DFT results

As measured, unstrained BN (hexagonal (α-BN), P63/mmc) has a band gap of 6.0 eV (approximate). When w-boron nitride (+1.5% shear strain between [11-20] and [0001]) is calculated with hybrid DFT (HSE06), the calculated band gap E$_g$ is 6.52 eV. When Na$_2$HgO$_2$ [No. 139] (at 7.5 GPa) is calculated with HSE06@PBE, the calculated band gap E$_g$ is 2.77 eV. In experiments on CuBr (cubic, F-43m) at ambient pressure, the band gap is 2.94 eV (300 K, direct). When gamma-CuBr [F-43m] (at 1 GPa) is calculated with GW (G₀W₀@PBE), the calculated band gap E$_g$ is 1.34 eV. When GeTe (distorted rock salt, R3m) at ambient pressure is measured, the band gap is 0.6 eV. We ran HSE06@PBE on rhombohedral germanium telluride (at 0.5 GPa) and found that its calculated band gap E$_g$ is 0.73 eV. Experiment gives SrO (Fm-3m) a band gap of 5.8 eV. We ran HSE06@PBE on rock-salt strontium oxide and found that its calculated band gap E$_g$ is 5.02 eV. We ran DFT (PBEsol) on AlBN$_2$ [No. 115] and found that its calculated band gap E$_g$ is 2.95 eV. When BeSO4 [I-4] is calculated with GW (G₀W₀@PBE), the calculated band gap E$_g$ is 10.33 eV. We ran PBE+D3 on CsCdH$_3$ [No. 221] and found that its calculated band gap E$_g$ is 0.00 eV. When cubic lithium sulfide (at 5 GPa) is calculated with WC, the calculated band gap E$_g$ is 3.11 eV. In experiments on SbIn (zincblende, F-43m), the band gap is 0.18 eV (298 K). We ran DFT (PBEsol) on CsCl-type SbIn and found that its calculated band gap E$_g$ is 0.00 eV. Measurements on unstrained CdO (Fm-3m) find a band gap of 0.84 eV (100 K, thermoreflectance). We ran DFT (PBEsol) on CdO (cadmium oxide) [No. 225] (-1.5% biaxial strain in the (111) plane) and found that its calculated band gap E$_g$ is 0.00 eV. In experiments on Mg0.5Zn0.5O (alloy), the band gap is 4.5 eV (film). When MgZnO$_2$ [No. 156] is calculated with GW (G₀W₀@PBE), the calculated band gap E$_g$ is 3.52 eV.